Computed values

GaAl5N3P3 (space group P3m1, #156) / PET-OMat-S (machine-learned potential) / E_f: -0.69 eV atom⁻¹
WPtCu (space group P4/nmm, #129), (110) biaxial strain, ε = -2% / r²SCAN / DOS within ~0.2 eV of EF: 0.421 states/eV per atom / strain-induced change in total energy: 9.787 meV per atom / average in-plane stress (σxx + σyy)/2 (tensile > 0): -5.563 GPa
Cs3FBr2 (space group P-3m1, #164) / GGA-PBEsol / static dielectric constant ε0: 8.1
Sc2ZnIn (space group P4/mmm) / GGA-PBEsol / C13: 68.04 GPa / C33: 100.1 GPa / C44: 73.85 GPa / Hill-averaged Poisson ratio: 0.274 / vL (polycrystal): 4.876 km/s / polycrystalline transverse sound velocity: 2.720 km/s
CdZrIrNi (space group F-43m, #216) / SevenNet-l3i5 (machine-learned potential) (remark: without LO-TO splitting) / top zone-centre optical mode: 138 1/cm
MgZn3S4 (space group P-43m, #215), (001) biaxial strain, ε = -4.5% / GGA-PBEsol / calculated band-gap energy: 2.29 eV [experiment: Zn0.75Mg0.25S (alloy, P63mc): band gap 3.95 eV (film, 300 K, optical transmission)]
IrGe2 (space group Pnnm) / GGA-PBEsol (remark: without LO-TO splitting) / top zone-centre optical mode: 270 1/cm
CaZn2P2 (space group P-3m1, #164) / HSE06@PBE / calculated direct band gap: 1.924 eV
Pb2CdI6 (space group P-31m, #162), under 3 GPa pressure / CHGNet 0.3.0+D3(BJ) (machine-learned potential) (remark: doubtful: it relaxed to a cell whose proportions differ from the given one's by over 8%) / lowest zone-center optical phonon frequency (negative if imaginary): 25.79 1/cm
HgInPSe (space group R3m, #160) / QSGW / calculated band-gap energy: 0.83 eV
MgZrP2 (space group R-3m, #166) / LDA / average volume per atom: 18.1 A^3/atom
K2TiRuO6 (space group Fm-3m) / GGA-PBEsol (remark: without LO-TO splitting) / top zone-centre optical mode: 805 1/cm